BeBr2 [Ibam, #72], neutral Br monovacancy (V_Br), 30-atom cell, Br-rich
functional: r²SCAN+D3(BJ)
formation energy: 4.02 eV

epsilon-FeSi [P213], (001) surface, 6.7 Å film
functional: MACE-MPA-0 (machine-learned potential)
γ_surf: 2.13 J/m2

Ta2HfC3 [C2/m, #12], Ta-site Nb (Nb_Ta), 1 in 10
functional: DFT (PBE)
ΔE_sub: 0.12 eV

TlNi2Se2 [I4/mmm, #139]
functional: DFT (PBEsol)
DOS within ~0.2 eV of EF: 0.923 states/eV per atom

Bi2Ca4O [I4/mmm, #139]
functional: DFT (r2SCAN)
remark: doubtful: it includes the strain energy of another functional's geometry
heat of formation: -1.73 eV per atom

pyrite FeS2, (001)-oriented surface, 5.3 Å film
functional: PW91
remark: doubtful: it includes the strain energy of another functional's geometry
γ_surf: 1.05 J/m2

HfGeO4 [I41/a]
functional: DFT (PBEsol)
atomic volume: 10.3 Å³/atom
measured: volume = 10.34 Å³/atom (diffraction)

TaTiC2 [R-3m, #166]
functional: DFT (r2SCAN)
DOS within ~0.4 eV of EF: 0.264 states/eV per atom

GaP, (110)-oriented surface, 7.8 Å film
functional: DFT (PBE)
average distance from each atom to its closest neighbor: 2.357 angstrom
film thickness (nucleus to nucleus): 6.277 angstrom
min. internuclear distance: 2.344 angstrom

SnSi4C2Ge3 [Cm, #8]
functional: PET-OMAD-S (machine-learned potential)
isotropic shear modulus μ (Hill approximation): 61.00 GPa
VRH-averaged elastic modulus E: 152.4 GPa
ν (Hill average): 0.249
Vickers hardness HV from an empirical formula: 9.212 GPa
longitudinal sound velocity vl (polycrystalline): 6.352 km s⁻¹
transverse elastic wave velocity in the polycrystal: 3.670 km s⁻¹

Sn8AuPd [C222, #21]
functional: PET-OMAD-S (machine-learned potential)
remark: without LO-TO splitting
maximum zone-center phonon frequency (no LO-TO splitting): 157 1/cm

ZnGaAlO4 [Cm, #8]
functional: DFT (PBEsol)
lattice parameter a: 5.411 angstrom
cell length b: 3.123 angstrom
cell length c: 8.755 angstrom
mass per unit volume: 5.186 g/cm3
average distance from each atom to its closest neighbor: 1.925 angstrom
mean interatomic distance between aluminum and its 6 nearest neighbouring atoms: 2.018 angstrom